First-principles data

Q: What does WC give for Ag3Ni (#221)?
A: The calculated energy band gap is 0.00 eV.

As measured, Ga2O3 (R-3c) has a smallest direct gap of 5.32 eV (corundum).
Q: What does GGA-PBE give for corundum-type gallium sesquioxide?
A: The calculated smallest direct gap is 2.363 eV.

Task: estimate the r²SCAN result for CdMn2P2O10 (Fddd).
Answer: magnetization M 0.40 μ_B/atom

Task: estimate the r²SCAN result for Al3N7Sc4 (#166) (29% unlike-species pairs, R-3m ordering).
Answer: calculated energy band gap 0.81 eV

When TaC (Fm-3m) is measured, the volume is 11.04 Å³/atom (diffraction).
Task: estimate the PBE+SOC result for WC-type tantalum(IV) carbide.
Answer: V/N 11.6 Å3/atom

Q: What does GGA-PBEsol give for MoSi2-type CuHf2 (biaxially strained by +1.6% in the (001) plane, cell otherwise fixed)?
A: The frequency of the lowest Γ-point optical mode (negative values denote imaginary frequencies) is 121.5 cm-1.

Q: What does PET-OMAD-S (machine-learned potential) give for GeSnO3 (Pm-3m)?
A: The K0 is 168 GPa.

Q: What does HSE06@PBE give for AgH2AlCO5 (Imma) (on the lattice of NaH2AlCO5)?
A: The calculated energy band gap is 4.51 eV.

Task: estimate the GGA-PBEsol result for AuCuLa2Se4 (#28) (-2.4% biaxial strain parallel to (001)) (remark: doubtful: differences from other cells or methods may come from unequal k-meshes, smearings or other settings).
Answer: harmonic average of the effective mass of holes over crystal directions 0.764 m_e

Q: What does GGA-PBEsol give for Hf2NbSi4Ti (#6)?
A: The ρ is 8.034 g/cm³, the mean nearest-neighbour distance is 2.521 Å, the unit-cell parameter a is 5.109 Å, the b lattice parameter is 3.704 Å, the length of lattice vector c is 6.665 Å and the β angle of the conventional unit cell is 90.04 °.

Task: estimate the GGA-PBEsol result for AlGa2N3 (#119) ([100], [001] shear strain component = +3%) (remark: without LO-TO splitting).
Answer: ω_max(Γ) 734 cm-1

Q: What does HSE give for a sheet of PbSnO2 (+0.5% uniaxial strain in its plane, at right angles to a shortest lattice vector)?
A: The calculated energy band gap is 3.27 eV.